DFT results

HSE03+SOC predicts that Pb3Zn2S3Te2 (space group R3m) (remark: doubtful: the cells may differ in a second way, such as a distortion that only some of them made, so their differences needn't come from the stated change) has a calculated band-gap energy of 0.20 eV.
SevenNet-0 (machine-learned potential) gives Sr2La2Ag2SeS5 (space group Cm) a mean atomic volume of 25.9 Å3/atom.
HSE03 predicts that TiNH (space group F-43m) has a mean atomic volume of 8.3 Å3/atom.
LDA gives YRu (space group P63/mmc, hexagonal) a lowest zone-center optical phonon frequency (negative if imaginary) of 92.07 cm^-1.
AM05 gives K2SrMgBi2 (space group P-4m2, tetragonal) (remark: without LO-TO splitting) a highest optical phonon frequency at Γ of 178 cm^-1.
LDA predicts that copper zinc tin sulphide (Cu2ZnSnS4) (space group I-42m, tetragonal) (remark: doubtful: it includes the strain energy of another functional's geometry) has a formation energy of -0.55 eV/atom. As measured, Cu2ZnSnS4 (I-4) has a formation enthalpy of -467.6 kJ/mol.
r²SCAN+D3(BJ) gives SrO (space group P63/mmc) (started as P63/mmc) a formation energy of -2.95 eV/atom. Experimentally, SrO (NaCl type, Fm-3m) has a formation enthalpy of -592 kJ/mol (298 K).
LDA gives InAl5As3Sb3 (space group P3m1) (-1% biaxial strain in the (11-20) plane) a calculated band-gap energy of 0.25 eV.
PET-OMAD-S (machine-learned potential) predicts that CaZn3O4 (space group Pm-3m, cubic) has a mean atomic volume of 10.7 Å3/atom.
PET-OMat-S (machine-learned potential) predicts that Al3P2Sb (space group I-4m2, tetragonal) (+1% (001) biaxial strain) has a mean atomic volume of 23.9 Å3/atom.
HSE06 predicts that ScAl4As5 (space group I-4, tetragonal) (using the GaAl4As5 cell parameters) has a calculated lowest direct band-gap energy E_dir of 2.477 eV.
MACE-MPA-0 (machine-learned potential) gives Th4SiGe3Se4 (space group C2/m, monoclinic) a G_Hill of 51.88 GPa, a Young's modulus E in the Hill approximation of 130.7 GPa, a highest phonon frequency at q = 0 for the cell used in the calculation of 245.7 cm^-1, a Poisson's ratio (Voigt–Reuss–Hill average) of 0.260, a polycrystalline longitudinal sound velocity of 4.307 km s⁻¹ and a transverse wave speed c_T in a polycrystalline solid of 2.454 km s⁻¹.
SOGGA predicts that B2AsSb (space group R3m, rhombohedral) has a mean atomic volume of 15.6 Å3/atom.
HSE06 predicts that FePt2Mn (space group C2/m) (remark: doubtful: the cell isn't fully relaxed) has a mean density of states in a window of roughly ±0.4 eV centred on E_F of 0.256 states/eV per atom, a spin polarization near E_F of -22.95 % and a largest on-site spin moment of 4.366 μ_B.
PET-MAD-S 1.6 (machine-learned potential) gives RaSr2Se3 (space group P-3m1, trigonal) (biaxially strained by +2% in the (11-20) plane, cell otherwise fixed) a ΔE vs. the undeformed cell of 7.636 meV per atom and an average in-plane stress (tensile positive) of 1.727 GPa.
HSE06 gives Cu4SnBi (space group F-43m, cubic) a formation energy of 0.10 eV/atom.
rVV10 predicts that SnBi4S7 (space group P-3m1, trigonal) ([11-20] axis strained uniaxially by +2.4%) has a ΔE vs. the undeformed cell of 3.128 meV per atom and a uniaxial stress (+ tensile, − compressive) of 1.564 GPa.
r2SCAN predicts that MgHfN2 (space group I41/amd, tetragonal) ([100] axis strained uniaxially by +1.2%) has a mean atomic volume of 11.1 Å3/atom.
r²SCAN-L gives NbMoPt6Zn4 (space group I4/mmm, tetragonal) a mean density of states in a window of roughly ±0.4 eV centred on E_F of 0.437 states/eV per atom.
HSE06 predicts that SrAuGe3 (space group I4mm) has a mean atomic volume of 21.7 Å3/atom.
SevenNet-l3i5 (machine-learned potential) gives TiTa2NbC4 (space group P4/mmm, tetragonal) a C44 of 129.1 GPa, a Poisson's ratio (Voigt–Reuss–Hill average) of 0.260, a polycrystalline longitudinal sound velocity of 7.144 km s⁻¹, a transverse wave speed c_T in a polycrystalline solid of 4.072 km s⁻¹ and a Debye temperature (elastic) of 604.6 K.
B3LYP gives In3Al2P2As3 (space group R3m, rhombohedral) (biaxially strained by +1% in the (0001) plane, cell otherwise fixed) a calculated lowest direct band-gap energy E_dir of 1.123 eV, a ΔE vs. the undeformed cell of 2.414 meV per atom and an average in-plane stress (tensile positive) of 1.444 GPa.
r²SCAN+SOC gives LaMo2Si2C (space group P4/mmm, tetragonal) a formation energy of -0.53 eV/atom.
vdW-DF2 gives CdPb3S2Se2 (space group Pmm2) a mean atomic volume of 29.6 Å3/atom.
PBEsol gives Ni6InSb (space group P-6m2, hexagonal) a formation energy of -0.15 eV/atom.
HSE06 gives chalcopyrite ZnGeAs2 (space group I-42d) a mean atomic volume of 22.8 Å3/atom. In experiments on it, the volume is 22.40 Å³/atom (diffraction).
PBEsol predicts that Ti3Pt (space group Pm-3n, cubic) (-1% (111) biaxial strain) has a calculated band-gap energy of 0.00 eV. When unstrained Ti3Pt (A15, Pm-3n) is measured, the band gap is 0 eV (a metal, no gap).
LDA (VWN) predicts that akimotoite (MgSiO3) (space group R-3) has a calculated lowest direct band-gap energy E_dir of 6.321 eV. Experiment gives MgSiO3 (enstatite, Pbca) a band gap of 8.8 eV (300 K, normal-incidence specular reflectance).
HSE06 predicts that AgZnBi (space group C2/m, monoclinic) has a formation energy of 0.03 eV/atom.
PBEsol gives RaSrMgMoO6 (space group F-43m, cubic) an incompressibility of 133 GPa.
PBEsol predicts that InB3N4 (space group P-43m, cubic) has a Poisson's ratio (Voigt–Reuss–Hill average) of 0.271, a theoretical Vickers hardness (H_v, empirical model) of 22.70 GPa, a polycrystalline longitudinal sound velocity of 9.499 km s⁻¹, a transverse wave speed c_T in a polycrystalline solid of 5.327 km s⁻¹ and a Debye temperature (elastic) of 883.9 K.
PBEsol predicts that AgIn (space group P21/m) has a lattice constant a of 3.386 Å, a lattice parameter b of 4.526 Å, a c lattice constant of 5.552 Å, a crystallographic density D_x of 9.103 g/cm^3, a mean NN distance of 2.823 Å and a β (conventional cell) of 107.3 degrees.